DFT results

| Compound | Space group | Case | Functional | Remark | Result | observed |
|---|---|---|---|---|---|---|
| Ca₈AlCr₇F₄₀ | P1̄, no. 2 | - | r2SCAN+U | - | shear modulus of elasticity 36 GPa; Young's modulus 93 GPa | - |
| trirutile lithium hexafluorotitanate | - | - | r2SCAN | - | self-trapped electron level depth 2.96 eV; self-trapping energy of the electron polaron 1.46 eV; energy gain from electron self-localization on a metal or metalloid atom 1.46 eV | - |
| CrTeCl | Pmmn | - | r2SCAN+rVV10 | the magnetic order is undecided | net spin moment 1.04 Bohr magnetons per atom | - |
| antifluorite dicalcium stannide | - | - | r2SCAN+rVV10 | - | net spin moment 0.00 Bohr magnetons per atom | - |
| InV₃O₉ | C2/c, no. 15 | - | r2SCAN (on a learned potential's structures, which DFT didn't relax again where its forces were small, with any size correction from that potential's own relaxations) | here with no correction for the supercell's size | activation barrier for interstitial hydrogen migration in three dimensions 0.739 eV | - |
| Cs2CdSnO4 | I-4 | - | r2SCAN+rVV10 | - | shear modulus of elasticity 16 GPa; Young's modulus 43 GPa | - |
| Ta₂Mn | I4/mmm, no. 139 | (103) face, spin polarization neglected | r2SCAN | - | work function 4.72 eV | - |
| wurtzite-stannite Cu₂MgSiSe₄ | - | - | HSE06 with spin-orbit coupling where it matters, averaged at 300 K, over all directions | - | average hole effective mass (HSE06) 0.72 mₑ | - |
| Sr₄BiAsO | I4mm, no. 107 | - | HSE06 | - | computed band gap 1.66 eV | - |
| CuAu-I ordered InGaAs₂ | - | start: r²SCAN | G0W0 from r2SCAN | - | min. Eg^dir (G0W0, r2SCAN start) 0.65 eV; Eg,dir − Eg (G0W0 on r2SCAN) 0.00 eV | Ga0.5In0.5As (alloy, F-43m): band gap = 0.72 eV (polycrystal, 300 K, direct, n = 5e16 to 2.5e18 cm-3, photoconductivity) |
| In₇GaO₁₂ | C2/c, no. 15 | - | HSE06 | - | n-type Fermi surface complexity factor Nv*K* from HSE06 1; me* (HSE06, lightest direction) 0.23 mₑ; HSE06 conduction-band effective mass in the heavy-mass direction 0.23 mₑ; assured Fermi surface complexity factor for electrons from HSE06 1; assured DOS mass md* for electrons from HSE06 0.23 mₑ; smallest HSE06 direct gap between the first and second conduction bands near the band edge (up to 5 eV) 4.11 eV | - |
| Sc10Ge3Te3 | P-62m | - | r2SCAN | - | computed band gap 0.00 eV | - |
| LiMgGa2 | I4/mmm | - | r2SCAN+rVV10 | - | computed band gap 0.00 eV | - |
| YPt₂Sn | P6₃/mmc, no. 194 | neutral vacant Sn site, Sn-rich growth conditions | r2SCAN | - | defect formation enthalpy ΔHf 2.70 eV | - |
| Ge2As2Se5 | P-3m1 | (0001) surface | HSE06, as a correction to r2SCAN+rVV10 | - | HSE06 depth of the valence band maximum below the vacuum level 4.75 eV; HSE06 electron affinity of the most stable surface 4.12 eV | - |
| BaLa2Ru | R-3m | - | r2SCAN | - | surface energy of the most stable facet and termination 0.39 J m⁻² | - |
| Mn₂CoGe | Imm2, no. 44 | - | r2SCAN | - | incompressibility 114 GPa | - |
| Ru₆₃Cu | Fmm2, no. 42 | - | r2SCAN | - | shear modulus of elasticity 202 GPa; Young's modulus 505 GPa | - |
| AlB2-type niobium diboride | - | - | PBEsol | - | E_f -0.79 eV/atom | formation enthalpy = -251 kJ/mol (298 K) |
| Mg₃MoO₆ | R3, no. 146 | - | derived from a search for surface states (r2SCAN) | a learned potential puts a cut that couldn't be used 0.43 J/m² lower | semilocal Eg(surface)/Eg(bulk) 53 % | - |
| Ba₃In₂P₄ | C2/c, no. 15 | - | r2SCAN+rVV10 | - | atomic volume 29.9 Å³ per atom | - |
| Zr₂TcOs | Fm3̄m, no. 225 | - | r2SCAN | - | atomic volume 17.5 Å³ per atom | - |
| Ti₂Nb₂C₃ | C2/m, no. 12 | (311̄) face | the study of adsorption in HSE06+D4 (starting from r2SCAN's structures) | - | energy change on hydrogen adsorption using the HSE06 hybrid functional with Grimme's D4 dispersion -1.15 eV | - |
| Zr₂Ga | I4/mcm, no. 140 | - | r2SCAN | - | E_f -0.53 eV/atom | formation enthalpy = -160 kJ/mol (give or take 0.022, by direct synthesis calorimetry) |